| Compound | Symmetry | Case | Method | Remark | Result | experiment |
|---|---|---|---|---|---|---|
| (010) La2NiGaSi2 surface | No. 44 | 4.2 Å thick layer | HSE06 | - | calculated bandgap 0.0 eV | - |
| Sc4BiAs2 | No. 11 | - | HSE06 | - | N(E) within ~0.4 eV of EF 0.445 states/eV per atom | - |
| SnGeSTe | Pm | sheet, 1 layer | rVV10 | doubtful | conduction band minimum below the vacuum level 4.3 eV | - |
| Cu2CdSiS4 | No. 31 | antimony at the silicon position, 1 in every 4 substituted | r2SCAN+D3(BJ) | - | calculated largest eigenvalue gap in the neighborhood of the Fermi level 0.873 eV; calculated HOMO-LUMO energy gap ΔEHL 0.197 eV | undoped Cu2CdSiS4 (orthorhombic, Pmn21): band gap = 2.45 eV |
| Zr8Bi | No. 139 | - | r2SCAN | - | formation enthalpy -0.1 eV atom⁻¹ | - |
| Co6Pd2FeNi | No. 38 | - | EAM (force field) | - | transverse sound velocity vt of the polycrystalline aggregate 2.361 km s⁻¹; Debye temperature ΘD from the average sound velocity 345.8 K | - |
| Na3Sn2F6Cl | No. 167 | - | r2SCAN | - | a-axis length 5.725 Å; c-axis lattice parameter 42.96 Å | a = 5.741, c = 43.503 Å (296 K, X-ray diffraction) |
| Cs5Hg19 | I4/m | - | PBEsol | - | N(E) within ~0.4 eV of EF 0.410 states/eV per atom | - |